First-principles data

## Sn6O in P-31m, #162
SevenNet-0 (machine-learned potential) results
polycrystalline shear modulus in the Voigt-Reuss-Hill approximation: 9.46 GPa
polycrystalline Young's modulus (Hill): 27.10 GPa
elastic stiffness coefficient c11: 79.09 GPa
elastic stiffness coefficient c12: 62.37 GPa
elastic stiffness coefficient c13: 60.68 GPa
elastic stiffness coefficient c33: 79.05 GPa

## MnCoNi6 in P4/mmm, #123
MACE-MPA-0 (machine-learned potential) results
polycrystalline shear modulus in the Voigt-Reuss-Hill approximation: 100.3 GPa
polycrystalline Young's modulus (Hill): 256.7 GPa
elastic stiffness coefficient c11: 285.4 GPa
elastic stiffness coefficient c12: 152.8 GPa
elastic stiffness coefficient c13: 147.4 GPa
elastic stiffness coefficient c33: 284.2 GPa

## BaSO4 in Cmcm, #63
SevenNet-0 (machine-learned potential) results
polycrystalline shear modulus in the Voigt-Reuss-Hill approximation: 15.27 GPa
polycrystalline Young's modulus (Hill): 40.98 GPa
VRH Poisson's ratio: 0.342
polycrystalline longitudinal elastic wave velocity vl: 4.169 km s⁻¹
S-wave velocity of the polycrystalline material: 2.042 km s⁻¹
Debye temperature ΘD from the average sound velocity: 262.3 K
experiment: BaSO4 (Pnma): transverse speed of sound = 2.26 km/s (from the shear modulus and density); BaSO4 (barite, Pnma): shear modulus = 23.2 GPa (single crystal, 298 K, isotropic aggregate value), Young's modulus = 57.8 GPa (polycrystal, natural massive barite), Poisson's ratio = 0.33 (isotropic polycrystalline average), longitudinal speed of sound = 4.49 km/s (isotropic polycrystalline average)

## Sr2NbTiO6 in P4/mmm, #123
MACE-MPA-0 (machine-learned potential) results
polycrystalline shear modulus in the Voigt-Reuss-Hill approximation: 90.19 GPa
polycrystalline Young's modulus (Hill): 230.5 GPa
elastic stiffness coefficient c11: 331.1 GPa
elastic stiffness coefficient c12: 92.76 GPa
elastic stiffness coefficient c13: 97.53 GPa
elastic stiffness coefficient c33: 318.8 GPa

## zinc-blende CdS in F-43m, #216
DFT-LDA results
polycrystalline shear modulus in the Voigt-Reuss-Hill approximation: 18.92 GPa
polycrystalline Young's modulus (Hill): 52.06 GPa
elastic stiffness coefficient c11: 84.24 GPa
elastic stiffness coefficient c12: 62.50 GPa
elastic stiffness coefficient c44: 27.43 GPa
experiment: CdS (hexagonal, P63mc): shear modulus = 15 GPa (polycrystal, 293 K), Young's modulus = 42 GPa (polycrystal, 293 K)

## Al3PSb2 in Imm2, on the lattice of Ga3PSb2
DFT (PBEsol) results
polycrystalline shear modulus in the Voigt-Reuss-Hill approximation: 33.12 GPa
polycrystalline Young's modulus (Hill): 85.67 GPa
VRH Poisson's ratio: 0.293
polycrystalline longitudinal elastic wave velocity vl: 5.407 km s⁻¹
S-wave velocity of the polycrystalline material: 2.925 km s⁻¹

## Ca2AuGaO4 in P4/mmm, #123
MACE-MPA-0 (machine-learned potential) results
polycrystalline shear modulus in the Voigt-Reuss-Hill approximation: 33.38 GPa
polycrystalline Young's modulus (Hill): 89.90 GPa
elastic stiffness coefficient c11: 214.4 GPa
elastic stiffness coefficient c12: 158.0 GPa
elastic stiffness coefficient c13: 16.79 GPa
elastic stiffness coefficient c33: 143.6 GPa

## Ba2HfPbO6 in P4/mmm, #123
SevenNet-0 (machine-learned potential) results
polycrystalline shear modulus in the Voigt-Reuss-Hill approximation: 73.54 GPa
polycrystalline Young's modulus (Hill): 183.6 GPa
elastic stiffness coefficient c11: 219.1 GPa
elastic stiffness coefficient c12: 84.21 GPa
elastic stiffness coefficient c13: 63.15 GPa
elastic stiffness coefficient c33: 236.6 GPa

## Sc3YGaN5 in Cm
PET-OMat-S (machine-learned potential) results
polycrystalline shear modulus in the Voigt-Reuss-Hill approximation: 82.11 GPa
polycrystalline Young's modulus (Hill): 211.7 GPa
VRH Poisson's ratio: 0.289
polycrystalline longitudinal elastic wave velocity vl: 7.406 km s⁻¹
S-wave velocity of the polycrystalline material: 4.033 km s⁻¹
Debye temperature ΘD from the average sound velocity: 585.7 K

## diamond cubic Si in Fd-3m
SCC-DFTB (tight binding) results
polycrystalline shear modulus in the Voigt-Reuss-Hill approximation: 61.96 GPa
polycrystalline Young's modulus (Hill): 153.5 GPa
structural energy difference relative to the C2/m form: -97.72 meV per atom
VRH Poisson's ratio: 0.238
empirical-model Hv: 9.356 GPa
experiment: shear modulus = 66.5 GPa, Young's modulus = 160 GPa (diamond), Poisson's ratio = 0.279, Knoop hardness = 1150 kgf/mm² (cubic, 298 K)

## RuSi2 in Fm-3m, #225
PET-OMat-S (machine-learned potential) results
polycrystalline shear modulus in the Voigt-Reuss-Hill approximation: 43.74 GPa
polycrystalline Young's modulus (Hill): 120.8 GPa
elastic stiffness coefficient c11: 214.8 GPa
elastic stiffness coefficient c12: 145.2 GPa
elastic stiffness coefficient c44: 50.98 GPa

## wurtzite InAs in P63mc, #186
DFT-LDA results
remark: doubtful
polycrystalline shear modulus in the Voigt-Reuss-Hill approximation: 26.19 GPa
polycrystalline Young's modulus (Hill): 68.51 GPa
elastic stiffness coefficient c11: 96.41 GPa
elastic stiffness coefficient c12: 47.38 GPa
elastic stiffness coefficient c13: 32.69 GPa
elastic stiffness coefficient c33: 116.5 GPa
experiment: InAs (F-43m): shear modulus = 29.5 GPa (isotropic average of measured elastic constants), Young's modulus = 74 GPa

## Mg3Zn2O5 in R-3m, #166
SevenNet-l3i5 (machine-learned potential) results
polycrystalline shear modulus in the Voigt-Reuss-Hill approximation: 77.99 GPa
polycrystalline Young's modulus (Hill): 200.1 GPa
elastic stiffness coefficient c11: 273.1 GPa
elastic stiffness coefficient c12: 97.85 GPa
elastic stiffness coefficient c13: 88.68 GPa
elastic stiffness coefficient c33: 285.8 GPa

## zinc-blende HgS
BLYP results
polycrystalline shear modulus in the Voigt-Reuss-Hill approximation: 14.80 GPa
polycrystalline Young's modulus (Hill): 39.64 GPa
elastic stiffness coefficient c11: 51.46 GPa
elastic stiffness coefficient c12: 35.83 GPa
elastic stiffness coefficient c44: 22.66 GPa
VRH Poisson's ratio: 0.339
experiment: C11 = 81.3 GPa (β, 300 K), C12 = 62.2 GPa (β, 300 K), C44 = 26.4 GPa (β, 300 K)

## SiGe7 in P-43m
DFT (PBEsol) results
polycrystalline shear modulus in the Voigt-Reuss-Hill approximation: 49.26 GPa
polycrystalline Young's modulus (Hill): 120.3 GPa
elastic stiffness coefficient c11: 120.8 GPa
elastic stiffness coefficient c12: 47.55 GPa
elastic stiffness coefficient c44: 60.08 GPa

## Ga3LuO6 in R3, #146
SevenNet-l3i5 (machine-learned potential) results
polycrystalline shear modulus in the Voigt-Reuss-Hill approximation: 66.38 GPa
polycrystalline Young's modulus (Hill): 176.2 GPa
elastic stiffness coefficient c11: 299.7 GPa
elastic stiffness coefficient c12: 154.8 GPa
elastic stiffness coefficient c13: 100.5 GPa
elastic stiffness coefficient c33: 240.7 GPa

## MgSnN2 in R3m, #160
PET-OMAD-S (machine-learned potential) results
polycrystalline shear modulus in the Voigt-Reuss-Hill approximation: 56.19 GPa
polycrystalline Young's modulus (Hill): 145.7 GPa
elastic stiffness coefficient c11: 220.3 GPa
elastic stiffness coefficient c12: 86.58 GPa
elastic stiffness coefficient c13: 60.07 GPa
elastic stiffness coefficient c33: 222.9 GPa

## CoPt7Ni6 in C2/m
MACE-MPA-0 (machine-learned potential) results
polycrystalline shear modulus in the Voigt-Reuss-Hill approximation: 86.70 GPa
polycrystalline Young's modulus (Hill): 230.4 GPa

## antiperovskite Ca3PbO
DFT (PBEsol) results
polycrystalline shear modulus in the Voigt-Reuss-Hill approximation: 48.07 GPa
polycrystalline Young's modulus (Hill): 112.7 GPa
elastic stiffness coefficient c11: 112.5 GPa
elastic stiffness coefficient c12: 29.52 GPa
elastic stiffness coefficient c44: 53.04 GPa
VRH Poisson's ratio: 0.172

## Ga2AlNAs2 in Imm2, #44
MACE-MPA-0 (machine-learned potential) results
polycrystalline shear modulus in the Voigt-Reuss-Hill approximation: 36.64 GPa
polycrystalline Young's modulus (Hill): 94.66 GPa

## ZnSiO3 in Cm, #8
SevenNet-l3i5+D3(BJ) (machine-learned potential) results
polycrystalline shear modulus in the Voigt-Reuss-Hill approximation: 48.45 GPa
polycrystalline Young's modulus (Hill): 128.3 GPa
VRH Poisson's ratio: 0.324
polycrystalline longitudinal elastic wave velocity vl: 6.293 km s⁻¹
S-wave velocity of the polycrystalline material: 3.213 km s⁻¹
Debye temperature ΘD from the average sound velocity: 497.3 K

## MgCdZnO3 in P3m1, #156
DFT (PBEsol) results
polycrystalline shear modulus in the Voigt-Reuss-Hill approximation: 28.95 GPa
polycrystalline Young's modulus (Hill): 80.35 GPa
elastic stiffness coefficient c11: 164.4 GPa
elastic stiffness coefficient c12: 89.71 GPa
elastic stiffness coefficient c13: 87.95 GPa

## AlB5N3P3 in Cm, #8
PET-OMAD-S+D3(BJ) (machine-learned potential) results
polycrystalline shear modulus in the Voigt-Reuss-Hill approximation: 65.04 GPa
polycrystalline Young's modulus (Hill): 163.8 GPa
VRH Poisson's ratio: 0.259
polycrystalline longitudinal elastic wave velocity vl: 8.841 km s⁻¹
S-wave velocity of the polycrystalline material: 5.040 km s⁻¹
Debye temperature ΘD from the average sound velocity: 735.2 K

## SiGe in P3m1
DFT (PBE) results
polycrystalline shear modulus in the Voigt-Reuss-Hill approximation: 54.80 GPa
polycrystalline Young's modulus (Hill): 132.2 GPa
elastic stiffness coefficient c11: 155.2 GPa
elastic stiffness coefficient c12: 41.33 GPa
elastic stiffness coefficient c13: 27.63 GPa

## NiAg in R-3m, #166
EAM (force field) results
polycrystalline shear modulus in the Voigt-Reuss-Hill approximation: 37.02 GPa
polycrystalline Young's modulus (Hill): 101.2 GPa
elastic stiffness coefficient c11: 189.6 GPa
elastic stiffness coefficient c12: 100.6 GPa
elastic stiffness coefficient c13: 90.76 GPa
elastic stiffness coefficient c33: 200.2 GPa

## cubic MoC in Fm-3m
CHGNet 0.3.0 (machine-learned potential) results
polycrystalline shear modulus in the Voigt-Reuss-Hill approximation: 13.70 GPa
polycrystalline Young's modulus (Hill): 40.50 GPa
elastic stiffness coefficient c11: 369.7 GPa
elastic stiffness coefficient c12: 289.1 GPa
elastic stiffness coefficient c44: 5.29 GPa
VRH Poisson's ratio: 0.479
experiment: MoC (hexagonal): Poisson's ratio = 0.204

## cubic Cs2SnBr6
PET-OMat-S (machine-learned potential) results
polycrystalline shear modulus in the Voigt-Reuss-Hill approximation: 3.72 GPa
polycrystalline Young's modulus (Hill): 9.66 GPa
elastic stiffness coefficient c11: 11.65 GPa
elastic stiffness coefficient c12: 6.19 GPa
elastic stiffness coefficient c44: 4.57 GPa
VRH Poisson's ratio: 0.299

## Ga4P2AsSb in Cm, #8
GFN1-xTB (tight binding) results
polycrystalline shear modulus in the Voigt-Reuss-Hill approximation: 31.63 GPa
polycrystalline Young's modulus (Hill): 81.17 GPa
VRH Poisson's ratio: 0.283
empirical-model Hv: 4.776 GPa
polycrystalline longitudinal elastic wave velocity vl: 4.769 km s⁻¹
S-wave velocity of the polycrystalline material: 2.624 km s⁻¹

## rutile GeO2 in P42/mnm, #136
DFT (PBE) results
polycrystalline shear modulus in the Voigt-Reuss-Hill approximation: 125.5 GPa
polycrystalline Young's modulus (Hill): 312.5 GPa
elastic stiffness coefficient c11: 264.3 GPa
elastic stiffness coefficient c13: 151.1 GPa
elastic stiffness coefficient c33: 502.3 GPa
elastic stiffness coefficient c44: 131.4 GPa
experiment: shear modulus = 150.8 GPa (rutile structure, 298 K, isotropic average), Young's modulus = 378 GPa (tetragonal, isotropic average), C11 = 337.2 GPa (single crystal, ultrasonics), C13 = 187.4 GPa (rutile structure, 298 K), C33 = 599.4 GPa (single crystal, ultrasonics), C44 = 161.5 GPa (rutile structure, 298 K)

## InGaP2 in P3m1, #156, fixed InGaAs2 cell
DFT (PBE) results
remark: doubtful
polycrystalline shear modulus in the Voigt-Reuss-Hill approximation: 31.07 GPa
polycrystalline Young's modulus (Hill): 71.01 GPa
elastic stiffness coefficient c11: 75.28 GPa
elastic stiffness coefficient c12: 16.99 GPa
elastic stiffness coefficient c13: 5.43 GPa
elastic stiffness coefficient c33: 92.07 GPa

## MnFeNiAl in F-43m, #216
DFT (PBEsol) results
polycrystalline shear modulus in the Voigt-Reuss-Hill approximation: 103.8 GPa
polycrystalline Young's modulus (Hill): 266.2 GPa
elastic stiffness coefficient c11: 280.9 GPa
elastic stiffness coefficient c12: 165.2 GPa
elastic stiffness coefficient c44: 153.4 GPa
maximum local spin moment: 2.616 μ_B

## La5N4As in C2/m, #12
PET-MAD-S 1.6 (machine-learned potential) results
polycrystalline shear modulus in the Voigt-Reuss-Hill approximation: 51.43 GPa
polycrystalline Young's modulus (Hill): 128.4 GPa